compound & symmetry & case & theory & remark & result & measured \\
\hline
MoGeSi & I4mm & - & GGA-PBE & - & minimum optical phonon frequency ω$_{min}$ at the Γ point (imaginary modes negative) 192.5 1/cm & - \\
W$_2$MoO$_9$ & Cmmm & - & GGA-PBE & - & lattice parameter a 5.416 angstrom; b-axis length 16.25 angstrom; c-axis length 3.829 angstrom; ρ$_{calc}$ 5.989 g/cc; mean nearest-neighbor separation 1.913 angstrom; average distance from W to its 6 nearest neighbors 1.917 angstrom & - \\
Ge3Sn & P-4m2 & neutral Sn interstitial, 32-atom cell, Sn-rich & r²SCAN & doubtful: it includes the strain energy of another functional's geometry & energy of formation 2.9 eV & - \\
Hf$_3$TaSSe$_7$ & Cm & - & GGA-PBE & doubtful: it includes the strain energy of another functional's geometry & E$_{form}$ -1.2 eV/atom & - \\
zinc-blende GaAs & F-43m & (110) surface, 4.0 Å film & PBE+SOC & - & ionization potential (IP) 5.1 eV & ionisation energy 5.56 eV (single crystal, (110) face, cleaved surface, photoelectric yield) \\
silicon dioxide (SiO$_2$) & - & film, in (001) orientation,, thickness ~7 Å, Se replacing the outermost O atoms & GGA-PBE & - & CBM depth below vacuum 4.1 eV & - \\
CsKNaAlH$_6$ & F$\bar{4}$3m & - & PBEsol+D3(BJ) & - & hole effective mass (harmonic mean over directions) 0.946 m_0; Hill shear modulus 24.35 GPa; E$_{VRH}$ 58.00 GPa; ω$_{max}$(Γ) of the simulation cell 1519 1/cm; mixing enthalpy with respect to Fm$\bar{3}$m Cs$_2$NaAlH$_6$ and Fm$\bar{3}$m K$_2$NaAlH$_6$ 9.922 meV/atom; VRH Poisson's ratio 0.191 & - \\
YAl$_2$N$_3$ & P$\bar{3}$m1 & (10$\bar{1}$0) slab, slab thickness = 5.4 Å & SevenNet-l3i5 (machine-learned potential) & - & surface energy γ 2.4 J/m^2 & - \\
TaRuO$_4$ & Cmmm & (100) slab, slab thickness = 9.6 Å & GGA-PBE & - & DOS within ~0.2 eV of E$_F$ 0.749 states/eV per atom & - \\
rutile ruthenium oxide & - & (001) slab, slab thickness = 6.2 Å & RPBE & - & work function φ 4.3 eV & RuO2 (P42/mnm): work function 5.1 eV \\
L10 PdNi & P4/mmm & (110) surface, 3.8 Å film & GGA-PBEsol & - & surface energy γ 2.1 J/m^2 & - \\
strontium iron arsenide (SrFe$_2$As$_2$) & I4/mmm & - & GGA-PBEsol & - & lattice parameter a 3.929 angstrom; c-axis length 11.26 angstrom & a = 3.929, c = 12.317 Å \\
rhombohedral graphite (C) & R-3m & sheet, 1 layer & MS2 & doubtful & work function φ 4.0 eV & C (bilayer graphene, P63/mmc): work function 4.69 eV (few layers, 2 layers, 300 K, scanning Kelvin probe microscopy) \\
ordered PbSe$_{0.5}$Te$_{0.5}$ & P1 & neutral lead-on-selenium antisite defect (site 2 of 3), 24-atom supercell & GGA-PBEsol & doubtful & net μ$_{spin}$ per cell 0.084 μ_B & - \\
ordered Si$_{1.5}$Ge$_{0.5}$C & C2 & (100) slab, slab thickness = 9.9 Å & GGA-PBEsol & - & ionization potential (IP) 5.2 eV & - \\
Si$_2$GeN$_4$ & P2$_1$/m & - & GGA-PBE & - & bulk modulus B 213 GPa & - \\